DFT results

spinel CdIn2O4, cobalt substituting for indium, 12.5% Co doping by GW (G0W0@HSE06) → computed largest eigenvalue gap in the neighborhood of the Fermi level 2.525 eV, computed energy separation between the highest filled and lowest empty states 2.525 eV
ZnBi2O4 in C2/m, Ge substituting for Bi, 1 in 8 by DSH → computed largest eigenvalue gap in the neighborhood of the Fermi level 2.587 eV, computed energy separation between the highest filled and lowest empty states 2.587 eV, net spin magnetic moment per cell 1 μ_B, largest local magnetic moment (spin contribution) 0.156 μ_B
β′-MoO3 by HSE06 → computed largest eigenvalue gap in the neighborhood of the Fermi level 2.498 eV, computed energy separation between the highest filled and lowest empty states 2.498 eV [experimental value: MoO3 (orthorhombic, Pnma): band gap 3.03 eV (powder, UV-vis diffuse reflectance)]
tetragonal Fr2AsOF5 in #107, neutral fluorine vacancy (site 1 of 2), simulation box of 36 atoms by r²SCANh (remark: doubtful) → computed largest eigenvalue gap in the neighborhood of the Fermi level 2.409 eV
TiP2O6F2 in P-3, Ge substituting for P, 1 in 6 by r²SCANh (remark: doubtful) → computed largest eigenvalue gap in the neighborhood of the Fermi level 3.583 eV, net spin magnetic moment per cell 0.500 μ_B, largest local magnetic moment (spin contribution) 0.041 μ_B
wolframite-type InVO4, scandium substituting for vanadium, 1-in-4 replacement by PBEsol (remark: doubtful) → computed largest eigenvalue gap in the neighborhood of the Fermi level 1.400 eV
AgAlO2 in P63/mmc, Se substituting for O, 1 in 16 by SCAN0 → computed largest eigenvalue gap in the neighborhood of the Fermi level 3.293 eV, computed energy separation between the highest filled and lowest empty states 3.293 eV [experimental value: undoped AgAlO2 (Pna21): band gap 2.83 eV]
orthorhombic AgNi2GaF8 in #65 by r2SCAN → computed largest eigenvalue gap in the neighborhood of the Fermi level 1.172 eV, computed energy separation between the highest filled and lowest empty states 1.172 eV